DFT results

At the r2SCAN meta-GGA level, calcium cobalt silicide (CaCo2Si2) in I4/mmm, no. 139 shows a transport spin polarization (negative if minority spins dominate) of 0.0 %. According to r²SCAN+rVV10, cesium lithium chloride (CsLi2Cl3) in Pbcn, no. 60 has a formation energy per atom of -2.20 eV atom⁻¹. According to HSE06 hybrid DFT, calcium cadmium phosphide (Ca2CdP2) in Cmc2_1, no. 36 has a formation energy per atom of -1.01 eV atom⁻¹. According to r²SCAN+rVV10, Y2NI2 in P-3m1 has a D_calc of 5.81 g/cm3, a decomposition energy ΔEd (compound minus competing phases) of 83 meV per atom, a crystal binding energy relative to isolated atoms of 4.91 eV atom⁻¹ and a DOS at the Fermi level of 0.35 per eV per atom. At the r²SCAN+rVV10 level, magnesium copper tin phosphide (MgCuSn3P5) in C2, no. 5 shows a D_calc of 4.27 g/cm3, a decomposition energy ΔEd (compound minus competing phases) of 14 meV per atom and a crystal binding energy relative to isolated atoms of 3.63 eV atom⁻¹. At the DFT (PBEsol) level, Zr2Cd in I4/mmm shows a formation energy per atom of -0.15 eV atom⁻¹. At the HSE06 hybrid DFT level, chalcopyrite-type N2NaP shows a theoretical minimum direct band gap of 6.33 eV. At the DFT (PBE) level, barium palladium germanide (BaPd2Ge2) in I4/mmm, no. 139 shows a formation energy per atom of -0.67 eV atom⁻¹. At the a learned potential, on a structure that the potential relaxed and DFT didn't level, Sc3TeS3 in P63/m shows a V_MLIP (MLIP-relaxed geometry, not DFT-relaxed) of 25.50 Å3/atom, a MLIP formation energy (MLIP-relaxed structure, no DFT relaxation) of -1.848 eV atom⁻¹ and a MLIP energy above competing phases (MLIP-relaxed structure, no DFT relaxation) of 158 meV per atom. According to r²SCAN, of the electrons alone, at long wavelengths, Br2Cl2GePb in P2_1, no. 4 has a birefringence of 0.107 and a RI of 2.224. At the r²SCAN+D4 level, Cl2HfSe in Immm, no. 71 shows a volume per atom of 26.5 Å3/atom. According to r2SCAN meta-GGA, orthorhombic β-lithium metaaluminate has a volume per atom of 10.1 Å3/atom. In experiments on LiAlO2 (P41212), the volume is 10.52 Å³/atom (diffraction).